DFT results

1. Ag12CuIn3 (P4/mmm): SOGGA volume 16.9 Å^3/atom
2. NdOI (P4/nmm): MS0 net magnetization 1.00 μB/atom
3. BeZnTe2 (Pm), Pm order with 50% unlike pairs: PBEsol volume 24.8 Å^3/atom
4. Mg4Pt3Al (P4/mmm): PET-OMat-S (machine-learned potential) polycrystalline shear modulus in the Voigt-Reuss-Hill approximation 49.17 GPa, Hill-averaged Young's modulus 127.4 GPa, single-crystal elastic constant C11 151.4 GPa, single-crystal elastic constant C12 80.62 GPa, single-crystal elastic constant C13 83.86 GPa, single-crystal elastic constant C33 135.4 GPa
5. Ti5Ga (Cmmm): LDA (remark: doubtful: it includes the strain energy of another functional's geometry) E_f -0.21 eV atom⁻¹
6. V5OsSi2 (P-4m2): PET-OMat-S (machine-learned potential) (remark: without LO-TO splitting) top zone-centre optical mode 376 cm-1
7. Ba4IrO6 (R-3c): HSEsol largest atomic spin magnetic moment 0.683 μ_B
8. Ta3Nb4Rh6 (R-3m): r2SCAN density of states N(E) averaged over approximately EF ± 0.4 eV 0.832 states/eV per atom
9. Mn2Hg2SeTe3 (Cm), on the lattice of Zn2Hg2SeTe3: HSE06 largest atomic spin magnetic moment 4.484 μ_B
10. Sn2Hg3Se2Te3 (Imm2): r2SCAN E_f -0.18 eV atom⁻¹
11. TaMo3Se6Te2 (Cm), -1% uniaxial strain along [100]: r²SCAN+D3(BJ) maximum first-shell bond length around molybdenum 2.725 angstrom, avg. transverse strain εT 0.128 %
12. cubic Laves phase LaAl2 (Fd-3m): HSE06 density of states N(E) averaged over approximately EF ± 0.2 eV 0.534 states/eV per atom
13. Heusler VNi2Al: rMS-RPBEl volume 12.0 Å^3/atom
14. Mg2CdI6 (C2/m), at 8 GPa: rMS-RPBEl electron effective mass 0.49 m0
15. manganese(II) sulfide (P4_2/mnm): PBEsol+SOC (remark: not the ground state) computed band-gap energy 0.00 eV
16. MgLa2GeO6 (R-3): TM (remark: doubtful) hole effective mass mh* harmonically averaged over directions 1.745 m0
17. Al6AsN5 (P31m): LDA (remark: doubtful: it includes the strain energy of another functional's geometry) E_f -1.33 eV atom⁻¹
18. Hf2TiSiC4 (P3m1), P3m1 order with 40% unlike pairs: PBEsol+DMFT computed band-gap energy 0.98 eV
19. TiSnSe2Te2 (P2/m): LDA E_f -0.53 eV atom⁻¹
20. PrMo2Si2C (P4/mmm), -2.25% biaxial strain in the (001) plane: vdW-DF3-opt1 volume 15.5 Å^3/atom [observed: unstrained PrMo2Si2C (P4/mmm): volume 16.01 Å³/atom (295 K, diffraction)]
21. silicon dioxide (P1), +2% uniaxial strain along [100], other dimensions held: r2SCAN (remark: doubtful) hole effective mass mh* harmonically averaged over directions 4.595 m0
22. SrNi2O6 (P-31m): r2SCAN computed band-gap energy 0.00 eV
23. HfZrAl4 (F-43m): PET-OMAD-S (machine-learned potential) E_f -0.49 eV atom⁻¹
24. ZrPo (P6_3/mmc): PET-MAD-S 1.6 (machine-learned potential) lowest optical phonon frequency at Γ (imaginary shown as negative) 96.53 cm-1